First-principles data

[DFT (r2SCAN)] LaO9Sr3Y3 (No. 146) (remark: doubtful): hole mass (harmonic mean over directions) = 2.282 m_e
[rev-vdW-DF2] Ca4S4SeSr2Te (No. 5): hole mass (harmonic mean over directions) = 0.457 m_e
[DFT (PBEsol)] AlLuO8Ta2 (No. 65): hole mass (harmonic mean over directions) = 2.797 m_e
[SevenNet-0 (machine-learned potential)] Fe3Hf2Ru3Sn3Ti (No. 44), on the lattice of Hf2TiRu3Fe3Ge3 (remark: without LO-TO splitting): top optical phonon = 262 cm⁻¹
[SevenNet-0 (machine-learned potential)] CdMg2Ni3Zn2 (No. 71): volume = 14.3 Å³ per atom
[HISS] CoO7P2Zn (No. 1): volume = 11.1 Å³ per atom [measured: CoO7P2Zn (P21/c): volume 10.92 Å³/atom (294 K, diffraction)]
[DFT (r2SCAN)] Na2PSe4Tl (No. 121): lattice constant a = 7.424 Å, lattice constant c = 8.238 Å, density = 4.368 g/cm³, mean distance to the nearest neighbour = 2.529 Å
[rVV10] Mg4SnZn (No. 123): lowest optical phonon at the zone centre (negative if imaginary) = 74.80 cm⁻¹
[hybrid DFT (HSE06)] TaPd2Zn (Fmmm): density of states within about 0.4 eV of the Fermi level = 0.639 states/eV per atom, highest zone-centre vibration of the computed cell = 215.8 cm⁻¹
[hybrid DFT (HSE06)] Mg2SeS (P4/nmm), 2 + 2 superlattice: calculated band gap = 3.14 eV
[DFT (PBEsol)] NiRh2 (No. 71): energy of formation = 0.03 eV per atom
[DFT (PBEsol)] Hg4Mg2SSe5 (No. 8), +1.5% biaxial strain in the (100) plane (remark: without LO-TO splitting): top optical phonon = 326 cm⁻¹
[RPA@r2SCAN] YAgS2 (P-3m1): energy of formation = -1.59 eV per atom
[DFT (PBEsol)] Br3PSr3 (No. 221): static permittivity = 11.2
[r2SCAN0+SOC] AsGa5PSb3 (No. 160), +1.6% biaxial strain in the (10-10) plane: volume = 26.0 Å³ per atom
[PET-OMat-S (machine-learned potential)] Hf2Mn3TiV6 (No. 71): transverse speed of sound in a polycrystal = 2.688 km/s, elastic Debye temperature = 370.3 K
[DFT (r2SCAN)] tetragonal scheelite BiO4V, +1% uniaxial strain along [001]: calculated smallest direct gap = 2.512 eV
[hybrid DFT (HSE06)] Be3ZnSeTe3 (Pm), -1% biaxial strain in the (100) plane (remark: without LO-TO splitting): top optical phonon = 534 cm⁻¹
[MS-B86bl] CaIrSn (No. 129), at 6 GPa: volume = 21.7 Å³ per atom
[hybrid DFT (HSE06)] BiGeLu (No. 63), on the lattice of YGeBi: calculated band gap = 0.00 eV
[r2SCAN+rVV10] CsMnO4Rb2 (No. 82): largest spin moment on one atom = 1.563 μB
[mBEEF] BCo3Hf (No. 221): density of states within about 0.2 eV of the Fermi level = 0.302 states/eV per atom
[DFT (PBEsol)] MgTi2O4 (Cmcm): calculated band gap = 0.00 eV
[DFT (r2SCAN)] BaPt2Zn2 (No. 139), +1.12% shear strain between [100] and [001]: mean distance to the nearest neighbour = 2.735 Å, shortest distance from Pt to its first shell of neighbours = 2.578 Å, longest distance from Pt to its first shell of neighbours = 2.720 Å